Simulation summary

Compound; Space group; Case; Functional; Cell volume per atom [Å^3/atom]; experimental value
TaPO5; #129; at 20 GPa; r2SCAN; 10.8; TaPO5 (P21/c) at ambient pressure: volume 14.08 Å³/atom (diffraction)
Al4N3P; #156; at 3 GPa; HSE06; 12.2; -
In2GaTe2Se; #164; -1.5% isotropic strain within the (11-20) plane; SevenNet-0 (machine-learned potential); 27.8; -
CaNiSi2; #166; -; r2SCAN; 17.4; -
CdS; P63mc; at 1.5 GPa; PBEsol; 24.1; CdS (F-43m) at ambient pressure: volume 24.81 Å³/atom (diffraction)
ZrAuAl; #216; +1% isotropic strain within the (001) plane; PBEsol; 20.5; -
Sc4As3Se; #221; -; BEEF-vdW; 20.7; -
Cu2CrS4; P-42m; -; r2SCAN+rVV10; 19.8; -
AlB2-type ScB2; #191; ε_[0001] = +1.5%, uniaxial; SevenNet-0 (machine-learned potential); 10.2; unstrained ScB2 (P6/mmm): volume 10.08 Å³/atom (diffraction)
Mg3Sc3Rh2; #189; -; PET-OMat-S (machine-learned potential); 19.9; -
Cs6OS2; #164; -; PBEsol; 34.8; -
stannite Cu2HgGeS4; #121; ε_[110] = -1.5%, uniaxial; PBEsol; 19.4; unstrained Cu2HgGeS4 (I-42m): volume 19.84 Å³/atom (diffraction)
La2YCl3; C2/m; -; optPBE-vdW; 31.1; -
CsCl-type NiMn; -; ε_[111] = +1.5%, uniaxial; r2SCAN-L; 12.5; unstrained NiMn (Pm-3m): volume 13.23 Å³/atom (diffraction)
beta-Mg2P2O7; #12; -; r2SCAN; 10.6; volume 10.69 Å³/atom (diffraction)
BaSrAuAs; #216; -; HSE06; 29.9; -
InB4P5; #160; -; HSE06; 13.9; -
NiAl2; #225; -; OFR2; 14.8; -
Ga2Al3; #166; -; r2SCAN; 16.4; -
MgCa2F6; #162; -; PET-OMat-S (machine-learned potential); 14.0; -
AuGeAs2; #12; +1.5% isotropic strain within the (010) plane; r2SCAN; 20.6; -
Sc2FeRuIn2; #38; -; LDA; 16.8; -
Mg5Y; #65; -; LDA; 23.0; -
SrHfO3; C2/m; -; SevenNet-0+D3(BJ) (machine-learned potential); 15.1; -